First-principles data

Q: What does DFT-PBEsol give for ScNiSb (F-43m, No. 216) (at the lattice parameters of HoNiSb)?
A: The net spin moment is 0.00 Bohr magnetons per atom.

Q: What does DFT (r2SCAN) give for Mg3Ag (P6_3/mmc, No. 194) (remark: doubtful: the k-mesh, or the interpolation on it, may be too coarse)?
A: The density of states at the Fermi level is 0.258 states/eV per atom.

Task: estimate the MEAM (force field) result for Ti (R-3m, No. 166).
Answer: V/N 17.6 Å³/atom
When Ti (P63/mmc) is measured, the volume is 17.64 Å³/atom (diffraction).

Task: estimate the DFT-PBEsol result for InN.
Answer: V/N 15.5 Å³/atom
As measured, InN (P63mc) has a volume of 15.39 Å³/atom (diffraction).